defect chalcopyrite CdAl2Te4 [I-4]
functional: ensemble Monte Carlo (on r2SCAN's valleys corrected by HSE06)
percentage fall in electron velocity from its maximum on doubling the field: 18 %
maximum of the electron velocity–field curve: 0.93 10⁷ cm/s
field required for 90% of maximum electron velocity: 37 kV/cm
Monte Carlo electron mobility along the field: 350 cm² V⁻¹ s⁻¹
average carrier energy for electrons under a 100 kV/cm applied field: 0.229 eV
electron v_avg from x = 0 to 50 nm under an applied field of 100 kV/cm: 1.13 10⁷ cm/s

orthorhombic ordered ScSe0.75S0.25 [Cmmm]
functional: linear response in PBEsol
electron-phonon coupling constant λ: 0.46

monoclinic ordered Sn0.5Ge0.5S2 [P2/m]
functional: r2SCAN+rVV10
lattice thermal conductivity along the a axis at 300 K from the Boltzmann transport equation with r2SCAN: 9.53 W/(m K)
component of the lattice thermal conductivity tensor along b at 300 K (DFT-r2SCAN, BTE): 8.93 W/(m K)
lattice thermal conductivity along the c axis at 300 K (BTE, r2SCAN): 1.89 W/(m K)
Λ at κ_cum/κL = 0.5 (r2SCAN phonon BTE, 300 K): 46.8 nm
lattice contribution to the thermal conductivity at 300 K (directional average, single isotope per element, r2SCAN + BTE): 6.87 W/(m K)
proportion of heat-carrying phonon scattering due to four-phonon interactions in an r2SCAN BTE calculation at 300 K: 3.8 %

Sr2ZnS3 [Pnma]
functional: strained cells' stresses (r2SCAN+rVV10)
P-wave modulus (AMSET input): 100 GPa

orthorhombic As3 O7 Ru1 [C2221]
functional: HSE
calculated E_gap: 0.0 eV

rhombohedral ordered Bi2Te1.5Se1.5 [R3m]
functional: r2SCAN+D4
shear elastic modulus: 18 GPa
Young's modulus (Y): 44 GPa

hexagonal Mn-Os compound MnOs [P-6m2], double counting: fixed, bands: r2scan, kelvin: 600, wavelength: 5000
functional: r2SCAN+DMFT at 600 K with a fixed double counting, paramagnetic, from the conductivity under 0.5 eV
plasma energy from the DMFT conductivity integrated up to 0.5 eV: 6.00 eV

Si2TeSe [Pm]
functional: r2SCAN+rVV10
remark: only rough, in a semimetal
plasma frequency anisotropy ωp,mid/ωp,max along the principal axes: 0.79

cubic scandium aluminum nitride Sc6Al2N [Fm-3m]
functional: GGA-PBEsol
bulk modulus: 83 GPa

HfZn2Ga [P4/mmm]
functional: r2SCAN+rVV10
average volume per atom: 16 A^3/atom

hexagonal ordered In0.25Ga0.75Te [P63mc]
functional: r2SCAN+rVV10
bulk modulus: 25 GPa

tetragonal Cs-Pb-Bi compound CsPb3Bi [I4mm]
functional: r2SCAN+rVV10, with independent particles
extinction coefficient k of the film at 193 nm: 1.63
optical constant n of the film at a wavelength of 193 nm: 0.51

12R-Cs2NaCrF6
functional: r2SCAN+U
formation enthalpy: -3.1 eV atom⁻¹

perovskite gadolinium scandium oxide
functional: HSE
calculated E_gap: 6.2 eV

monoclinic Ge3 Ni2 O8 [C2/m], temperature: 300
functional: Boltzmann equation in the hybrid HSE06
avg. phonon linewidth/frequency (300 K, BTE, HSE06): 1.45 %
coherence fraction κC/κL at 300 K (HSE06, BTE): 2.32 %

YSb3S6 [P21/m]
functional: strained cells' stresses (r2SCAN+rVV10)
P-wave modulus (AMSET input): 62 GPa

Y5Co19P12 [P-62m]
functional: r²SCAN
bulk modulus: 196 GPa

orthorhombic calcium copper cobalt nitride Ca2CuCoN2 [Pmmm]
functional: r²SCAN
crystal density: 4.25 g/cm³
energy relative to the most stable decomposition products: 6 meV/atom
cohesive energy: 4.41 eV atom⁻¹

tetragonal thorium germanide Th2Ge [I4/mcm], (3 3 2) surface
functional: r²SCAN
surface energy: 1.3 J/m2

orthorhombic titanium tin oxide Ti3Sn7O20 [Cmmm], (0 1 0) surface
functional: r2SCAN+rVV10
surface energy: 1.3 J/m2

hexagonal titanium gallium oxide Ti5Ga3O [P63/mcm]
functional: GGA-PBEsol
crystal density: 6.08 g/cm³
energy relative to the most stable decomposition products: -12 meV/atom
DOS(EF): 0.65 per eV per atom

Ag8In [I4/mmm]
functional: r²SCAN
average volume per atom: 18 A^3/atom

tetragonal silver magnesium tin telluride Ag2MgSnTe4 [I-42m]
functional: HSE
calculated E_gap: 0.8 eV

In2GeS [I-42d]
functional: r2SCAN+rVV10
lattice thermal conductivity along the a axis at 300 K from the Boltzmann transport equation with r2SCAN: 8.62 W/(m K)
component of the lattice thermal conductivity tensor along b at 300 K (DFT-r2SCAN, BTE): 8.62 W/(m K)
lattice thermal conductivity along the c axis at 300 K (BTE, r2SCAN): 7.99 W/(m K)
Λ at κ_cum/κL = 0.5 (r2SCAN phonon BTE, 300 K): 117.1 nm
lattice contribution to the thermal conductivity at 300 K (directional average, single isotope per element, r2SCAN + BTE): 8.52 W/(m K)
proportion of heat-carrying phonon scattering due to four-phonon interactions in an r2SCAN BTE calculation at 300 K: 23.1 %

rhombohedral gallium monosulfide [R-3m]
functional: r2SCAN+rVV10
crystal density: 3.92 g/cm³
energy relative to the most stable decomposition products: 6 meV/atom
cohesive energy: 3.81 eV atom⁻¹
lab value: GaS (hexagonal (lamellar), P63/mmc): density = 3.86 g/cm³

MgCdZn2Se4 [I-42m]
functional: r²SCAN
bulk modulus: 57 GPa

monoclinic palladium boride Pd5B2 [C2/c]
functional: r²SCAN
intraband plasma energy at the r2SCAN level: 4.26 eV
r2SCAN resistivity of a square wire of width 8 nm at 300 K: 33.8 μΩ·cm
phonon contribution to the resistivity at 77 K (Ziman formula, r2SCAN meta-GGA): 3.07 μΩ·cm
Drude relaxation time at 300 K (r2SCAN): 14.0 fs
phonon-limited TCR at 300 K: 0.378 % per K
resistivity anisotropy ρ_max/ρ_min (r2SCAN): 1.32

tetragonal dizinc titanate [P4322]
functional: HSE
average volume per atom: 11 A^3/atom
lab value: volume = 10.81 Å³/atom (diffraction)

orthorhombic platinum nickel germanide Pt2NiGe [Fmmm]
functional: isotropic Eliashberg theory in r2SCAN
superconducting transition temperature from isotropic Eliashberg theory: 0.0 K

ilmenite cadmium titanium oxide
functional: HSE06+D3
calculated minimum direct band gap: 4.85 eV
crystal density: 6.02 g/cm³
energy relative to the most stable decomposition products: -29 meV/atom
lab value: density = 5.8 g/cm³ (ilmenite); CdTiO3 (R-3): band gap = 4.0 eV (film, 151.04 nm, UV-Vis transmission)

hexagonal Sb1 Sc4 Te3 [P63/mmc]
functional: r2SCAN, from the optical spectrum
free-carrier plasma frequency ωp: 2.82 eV

trigonal niobium boride Nb3B2 [P-3m1]
functional: r2SCAN+rVV10
crystal density: 7.22 g/cm³
energy relative to the most stable decomposition products: 294 meV/atom
cohesive energy: 7.02 eV atom⁻¹
DOS(EF): 0.61 per eV per atom
lab value: Nb3B2 (P4/mbm): density = 7.906 g/cm³ (X-ray density)